BeMg4Te5 (I-4) by DD-PBE0 → calculated smallest direct gap 3.515 eV
C4H6N2O4 (P-1, #2), 1 GPa by HSE06+D3(BJ) → calculated smallest direct gap 4.763 eV, hole mass (harmonic mean over directions) 4.037 m_e
C28H20N2O4 (C2/c, #15) by DD-r²SCANH → calculated smallest direct gap 2.762 eV
AgAlO2 (P63/mmc), +1.2% shear strain between [11-20] and [1-100] by WC → calculated smallest direct gap 2.461 eV
C3S8 (P-1, #2), 1 GPa by HISS → calculated smallest direct gap 2.919 eV
H2Mg2O3 (P-3m1, #164) by r²SCAN+D3(BJ) → calculated smallest direct gap 4.877 eV
C12H8AgN5O3 (C2, #5) by HISS → calculated smallest direct gap 3.824 eV, hole mass (harmonic mean over directions) 4.566 m_e
GaAlPAs (Pmm2), at 3 GPa by HSE06 → calculated smallest direct gap 2.125 eV
C2H12Ga2N2 (P2_1/c, #14), 4 GPa by r²SCAN+rVV10 → calculated smallest direct gap 4.931 eV
LiBa4Bi3O12 (Im-3m) by optB88-vdW → calculated smallest direct gap 0.748 eV
C26H26Br2N2O3 (P-1, #2) by HSE06+D3(BJ) (remark: doubtful: the cell isn't fully relaxed) → calculated smallest direct gap 1.773 eV, hole mass (harmonic mean over directions) 2.702 m_e
hafnium titanate (Cmmm, #65), lattice parameters set to HfGeO4 values by DD-RSH-CAM → calculated smallest direct gap 5.033 eV
SC16 gallium arsenide by r²SCANh → calculated smallest direct gap 0.159 eV [measured: GaAs (zincblende, F-43m): band gap = 1.5 eV]
magnesium selenide (R3m, #160) by mBJ → calculated smallest direct gap 4.053 eV [measured: MgSe (zinc blende, F-43m): band gap = 4.05 eV (300 K)]
C4H4Cl2HgN2O (P2_1/c, #14), 4.5 GPa by DSH+SOC → calculated smallest direct gap 5.465 eV
Ca2GeSe4 (Cmmm, #65) by HSE06 → calculated smallest direct gap 0.443 eV
C4H6N2Te4 (P-1, #2), 1 GPa by HSE06+D3 → calculated smallest direct gap 1.385 eV
AlGeTe3 (P-31m, #162), lattice parameters set to InGeTe3 values by rev-vdW-DF2 → calculated smallest direct gap 0.677 eV
Mg8SeTe7 (Fmm2), -1.5% biaxial strain in the (100) plane by HSE06 → calculated smallest direct gap 3.155 eV, hole mass (harmonic mean over directions) 0.470 m_e, energy relative to the unstrained cell 2.930 meV/atom, mean in-plane stress, positive in tension -0.946 GPa
silica (P2_1, #4), +1.5% [100]/[010] shear strain by DD-PBE0 → calculated smallest direct gap 10.30 eV [measured: unstrained SiO2 (P42/mnm): optical gap = 8.75 eV (single crystal, 290 K, optical absorption threshold)]
CdMgO2 (Cmc2_1, #36) by HSE06 → calculated smallest direct gap 1.976 eV
NaLiNb2Se4 (P-3m1, #164) by DD-r²SCANH → calculated smallest direct gap 1.860 eV
Al3InN4 (Pm-3m, #221) by HSE06 → calculated smallest direct gap 4.538 eV, median energy of the optical transitions 9.342 eV
CH7N7O4 (Pc), +1.5% biaxial strain in the (001) plane, other dimensions held by HSE06+D3 → calculated smallest direct gap 4.082 eV, energy relative to the unstrained cell -0.106 meV/atom, mean in-plane stress, positive in tension 0.499 GPa